Simulation summary

We ran EV93 on ordered Mg0.75Hg0.25S [P-43m, #215] (+3% biaxial strain in the (110) plane) and found that its mean electronic relative permittivity is 4.512 and its long-wavelength refractive index (mean over directions) is 2.124. We ran r2SCAN on ScW5 [Cmmm, #65] and found that its electron-phonon coupling constant λ is 0.489 and its electrons' mean free path at 300 K is 9.664 nm. When InAl2AsBi2 [P3m1] is calculated with MS1, the volume is 31.0 Å³/atom. We ran r2SCAN0 on Ca3SiO [Imma] and found that its computed band gap is 1.32 eV. Measurements on it find a band gap of 0.87 eV (powder, diffuse reflectance). When ScAlO3 [Pmc2_1, #26] is calculated with PBEsol, the lowest optical phonon at the zone centre (negative if imaginary) is 124.7 cm⁻¹, the mean electronic relative permittivity is 4.329, the mean lattice thermal conductivity at 300 K is 4.740 W/(m K), the mean lattice thermal conductivity at 300 K with a single isotope of each element is 4.742 W/(m K) and the long-wavelength refractive index (mean over directions) is 2.081. We ran rVV10 on CaThI4Br2 [C2, #5] and found that its formation energy is -1.85 eV/atom. When LiO [P-6m2, #187] (at 8 GPa) is calculated with WC, the volume is 7.6 Å³/atom. As measured, LiO (P63/mmc) at ambient pressure has a volume of 8.37 Å³/atom (diffraction). We ran vdW-DF-cx on Lu3HfPd4 [Cm, #8] (+1.6% uniaxial strain along [001]) and found that its density of states within about 0.2 eV of the Fermi level is 0.586 states/eV per atom.